With DFT-r2SCAN, we obtain for clinopyroxene MgGeO3 in C2/c a static dielectric constant of 8.0. Experiment gives MgGeO3 (Pbca) a static permittivity of 6.8 (polycrystal, microwave dielectric measurement). Calculations on Sn3S4 in C2/m, monoclinic with the study of doping limits (r²SCAN+rVV10, against HSE06's band edges) yield an n-type doping limit below the conduction band minimum of 0.086 eV. With DFT-r2SCAN, we obtain for TmNb2Fe9 in R-3m, rhombohedral a shear modulus μ of 90 GPa and an E-modulus of 226 GPa. Calculations on a (101) slab of LiTi4N5 in C2/m, monoclinic with BEEF-vdW, on RPBE's structures yield a BEEF-vdW oxygen adsorption energy E_ads of -0.31 eV. Calculations on Ti2Mn3Ge in P63/mmc, hexagonal with DFT-r2SCAN (remark: the magnetic order is undecided) yield a largest atomic magnetic moment of 2.62 μB, a μ_0M_s of 0.14 T and a magnitude of the spin polarization at the Fermi level of 29 %. With DFT-r2SCAN, we obtain for Sc2Ti3Ge4 in P21/c, monoclinic a cell volume per atom of 17.3 A^3/atom. Calculations on 2H-BaNiO3 in P63/mmc, hexagonal with r²SCAN+U+rVV10 yield a calculated density of 6.23 g/cc and a formation energy with respect to competing phases of -72 meV atom⁻¹. With r²SCAN+rVV10, we obtain for a (001) slab of CuAu-type CuInS2 an ionisation energy of 5.08 eV. Measurements on CuInS2 (I-42d) find an ionisation energy of 5.05 eV. With DFT-HSE06, we obtain for Na3SbTe3 in P213, cubic a calculated direct gap E_g^dir of 2.11 eV and a bandgap calculated with spin–orbit coupling (SOC) of 1.86 eV. With DFT-r2SCAN, we obtain for Pt5ZnSi in P4/mmm, tetragonal a shear modulus μ of 79 GPa and an E-modulus of 212 GPa. Calculations on a (11-20) slab of FeCo6Ge in P-6m2, hexagonal with DFT-r2SCAN (remark: perhaps lowered by a distortion) yield a surface energy γ of 1.77 J m-2. With DFT-r2SCAN, we obtain for a (101) slab of Sc4NiGe8 in Pmm2, orthorhombic (NM calculation) a surface energy γ of 1.14 J m-2. Calculations on Ca4Ag3Sn in Pm, monoclinic with DFT-r2SCAN yield a calculated density of 4.53 g/cc, a formation energy with respect to competing phases of 52 meV atom⁻¹, a cohesive energy E_c of 2.94 eV per atom and a total density of states (TDOS) at E_F of 0.43 per eV per atom. With DFT-r2SCAN, we obtain for Gd5Ru2O12 in C2/m, monoclinic a largest atomic magnetic moment of 6.87 μB, a μ_0M_s of 0.00 T and an energy of the lowest non-ferromagnetic order relative to the ferromagnetic state of -11 meV per magnetic atom. Calculations on Cu2ZnIn2S5 in C2221, orthorhombic with the study of doping limits (r²SCAN, against HSE06's band edges) yield a p-type doping limit relative to the valence band maximum of 0.22 eV and an n-type doping limit below the conduction band minimum of 0.123 eV. With PBE0, we obtain for NiSi16N31 in R3, rhombohedral (remark: the magnetic order is undecided) a magnetic moment of 0.02 Bohr magnetons per atom. Calculations on FeVO4 in C2/m, monoclinic with r²SCAN+U yield a cell volume per atom of 12.2 A^3/atom. In experiments on FeVO4 (Cmcm), the volume is 11.86 Å³/atom (diffraction). With DFT-HSE06, we obtain for BaTiTeO6 in P-31c, trigonal a calculated direct gap E_g^dir of 4.29 eV and a bandgap calculated with spin–orbit coupling (SOC) of 4.29 eV. Calculations on CsLaZnTe3 in Cmcm, orthorhombic with r²SCAN+rVV10 yield a magnetic moment of 0.00 Bohr magnetons per atom. Calculations on Zn2SiO4 in Pbca, orthorhombic with an optimally tuned hybrid (PBE-based, with a spin-orbit correction) yield a calculated energy difference ΔE_g between the smallest direct and fundamental band gaps using the optimally tuned (OT) hybrid of 0.00 eV. With DFT-r2SCAN, we obtain for ScMg12 in I4/mmm, tetragonal a calculated band gap of 0.00 eV. Calculations on a (110) slab of MgAgAs-type LuPtSb with the study of adsorption in BEEF-vdW (on RPBE's structures) yield a BEEF-vdW ensemble uncertainty in the O adsorption energy of 0.44 eV, a σ(E_ads) of OOH from the BEEF-vdW ensemble of 0.45 eV and a standard deviation of E_ads(O) − E_ads(OOH) over the BEEF-vdW ensemble of 0.24 eV. Calculations on Zr3O in R32, rhombohedral with DFT-r2SCAN yield an elongation of the Wulff polyhedron of 1.05, a flatness of the Wulff construction of 1, a Wulff-shape surface energy Σγ_hkl A_hkl/ΣA_hkl of 1.86 J m-2, a formation energy at a particle size of 5 nm of -1.256 eV per atom and a particle sphericity from the Wulff construction of 0.95. With r²SCAN+rVV10, we obtain for Li3CuO3 in P42/mnm, tetragonal a depth of the hole polaron level of 1.06 eV and an E_ST (hole) of 0.323 eV. Calculations on Ti7VO8(SO4)8 in P1, triclinic with HSEsol yield a calculated density of 2.91 g/cc and a formation energy with respect to competing phases of 0 meV atom⁻¹. Calculations on D019 Co3Pt in P63/mmc, hexagonal with DFT-r2SCAN yield an average formation energy E_f for a vacancy set of 1.86 eV. Calculations on a (131) slab of Ti3AsN in Cmcm, orthorhombic with DFT-PBEsol yield a surface energy γ of 1.94 J m-2. Calculations on Ce2NBr in P63/mmc, hexagonal with DFT-r2SCAN yield a cell volume per atom of 22.1 A^3/atom. With r²SCAN+rVV10, we obtain for MgHfBr6 in R-3, rhombohedral a magnetic moment of 0.00 Bohr magnetons per atom. With DFT-r2SCAN, we obtain for Sr6Rh5O15 in R32, rhombohedral an incompressibility of 99 GPa. With a learned potential, on slabs that it relaxed and DFT didn't, we obtain for Dion–Jacobson CsBa2Nb3O10 a weighted surface energy ⟨γ⟩ from the Wulff construction (slabs optimised with an ML potential, not with DFT) of 0.604 J m-2, a fractional contribution of the dominant facet family to the Wulff surface area, using MLFF-relaxed rather than DFT-relaxed slabs of 57 %, a flatness of the Wulff construction from slabs optimized with a machine-learned interatomic potential and not with DFT of 2.7, an elongation of the Wulff polyhedron based on surface slabs relaxed by a machine-learned force field instead of DFT of 1 and a Wulff shape sphericity (MLIP-relaxed slabs, no DFT relaxation) of 0.77. With DFT-r2SCAN, we obtain for a (21-30) slab of Zn2GaO2N in P63mc, hexagonal a surface energy γ of 1.47 J m-2.